PBE+D3(BJ) predicts that FeTaS4 (P-6m2) (+1.5% biaxial strain in the (0001) plane) has a DOS near EF (about ±0.2 eV) of 0.655 states/eV per atom, a spin polarisation in the vicinity of the Fermi level of -17.71 %, a maximum local spin moment of 1.554 μ_B, an E_strain of 4.954 meV atom⁻¹ and a mean in-plane stress (negative in compression) of 3.053 GPa.

DFT (LDA) gives tetragonal Al₂PAs (P4̄m2, no. 115) a hole effective mass (harmonic mean over directions) of 0.291 m0.

DFT-PBE gives tetragonal TiHfPb₂O₆ (P4mm, no. 99) an average volume per atom of 14 Å³ per atom.

DFT-PBEsol predicts that rhombohedral SnMgO₃ (R32, no. 155) (+2.4% [112̄0] uniaxial strain) has an average volume per atom of 11 Å³ per atom.

DFT-PBEsol gives orthorhombic MnRuO₄ (Pmmm, no. 47) a maximum first-shell Ru–neighbour separation r_max of 1.945 Å.

DFT-r2SCAN gives monoclinic Al₃CoIr₂ (C2/m, no. 12) (-1.2% [010] uniaxial strain) a net magnetic moment μ of 0.1 Bohr magnetons per atom.

In experiments on Nb2MgO6 (Pbcn), the optical gap is 4.2 eV (single crystal, 15 K, optical absorption edge). HSE06@PBE gives tetragonal Nb₂MgO₆ (P4̄2₁m, no. 113) a computed Eg^dir of 4.559 eV.

In experiments on LiI (P63mc), the optical gap is 6.12 eV (film, exciton spectrum). HSE06@PBE predicts that LiI (P63mc) (-1.2% biaxial strain in the (0001) plane) has a computed Eg^dir of 5.268 eV.

DFT-PBE gives tetragonal ScMgRbN₂ (P4̄m2, no. 115) an electron effective mass of 0.38 m0.

PBE+SOC gives tetragonal Ru₂TaTi (P4/mmm, no. 123) a computed band-gap energy of 0.0 eV.

MACE-MPA-0 (machine-learned potential) gives Ba2SrZr3O9 (Cmmm) a frequency of the lowest Γ-point optical mode (negative values denote imaginary frequencies) of -65.92 1/cm.

PET-MAD-S 1.6 (machine-learned potential) predicts that tetragonal ZrHfN₂ (P4/mmm, no. 123) ((001) biaxial strain, ε = -1%) (remark: without LO-TO splitting) has a highest Γ-point phonon frequency of 519 1/cm.

DFT-PBEsol gives a sheet of CdPb5O6 (+1% uniaxial strain in its plane, at right angles to a shortest lattice vector) (remark: doubtful) a conduction band minimum below the vacuum level of 2.3 eV.

MACE-MPA-0 (machine-learned potential) predicts that Cd2LaTaN4 (I-4m2) has an average volume per atom of 14 Å³ per atom.

In experiments on ZnO (P63mc), the static permittivity is 9 (300 K, bulk). DFT-PBEsol gives wurtzite ZnO (P6₃mc, no. 186) (remark: doubtful) a static k value of 11.

DFT-PBE predicts that cubic TaAlBa₂O₆ (Fm3̄m, no. 225) has an electron effective mass of 0.91 m0.